DFT results

When Sn2Ge2Hf3SiO16 [Pmm2] is calculated with r²SCAN, the formation energy referenced to the Imm2 phases of SnGeSi2O8 and SnGeHf2O8 is 38.76 meV per atom. When Pd4Si3Ge [Pm] is calculated with PET-MAD-S 1.6 (machine-learned potential), the ΔHf is -0.48 eV atom⁻¹. When a 2D form of Bi4SeS5 [Pm] (2 layers) is calculated with PBE+D3(BJ), the mean nearest-neighbor separation is 2.785 Å, the height difference Δz between the highest and lowest atoms is 16.04 Å and the mean interlayer distance is 9.262 Å. We ran PBE+D3(BJ) on a sheet of InSbSeTe2 [R3m] (1 layer) and found that its ΔHf is -0.13 eV atom⁻¹. We ran PBEsol+D3(BJ) on a P substitutional on As in lautite (CuAsS) [Pnma] (25% P) and found that its N(E) within ~0.4 eV of EF is 0.105 states/eV per atom. We ran PET-MAD-S 1.6 (machine-learned potential) on a Ge substitutional on P in 3C-gallium phosphide (1 in 16) and found that its substitution energy is 1.67 eV. We ran GGA-PBEsol on a (10-10) slab of 2H-SiGe (10.2 Å film, hydrogen-capped) and found that its ionization energy is 4.38 eV. When β-gallium selenide is calculated with PBEsol+D3, the computed minimum vertical band gap is 0.807 eV. Experiment gives it a smallest direct gap of 1.97 eV (powder, diffuse reflectance). When a (110) slab of cubic potassium borohydride [F-43m] (11.9 Å film) is calculated with LDA, the E_surf is 0.36 J m⁻². When a neutral N vacancy in InGaNAs [P3m1] (36-atom cell) is calculated with GGA-PBE, the N(E) within ~0.4 eV of EF is 0.147 states/eV per atom. When In6SbAs2P3 [P31m] is calculated with GFN1-xTB (tight binding), the G_Hill is 17.59 GPa, the aggregate Young's modulus Y (VRH) is 48.00 GPa, the highest zone-center phonon frequency of the computed cell is 326.5 1/cm, the Voigt-Reuss-Hill Poisson ratio ν_VRH is 0.365, the empirical Vickers hardness estimate is 2.656 GPa and the longitudinal sound speed in the polycrystalline material is 3.989 km s⁻¹. When a Bi substitutional on Sn in Ag2PbSnSe4 [I-4] (1 in 4) is calculated with PET-OMat-S (machine-learned potential), the substitution energy is 0.69 eV. When a 2D form of MoSTe is calculated with GGA-PBE (remark: doubtful), the EA is 4.85 eV. We ran LDA+SOC on a sheet of GeSb2Se2Te2 [R3m] (1 layer) (remark: doubtful: it includes the strain energy of another functional's geometry) and found that its ΔHf is -0.11 eV atom⁻¹. When B substituting for Zn in Mg2CdZnO4 [Pmm2] (1 in 4) is calculated with r²SCAN (remark: doubtful), the net μ_spin per cell is 0.406 Bohr magnetons and the largest local magnetic moment (spin contribution) is 0.023 Bohr magnetons. When a (11-20) slab of Ge2SiC [R3m] (8.8 Å film) is calculated with r²SCAN, the N(E) within ~0.2 eV of EF is 0.263 states/eV per atom.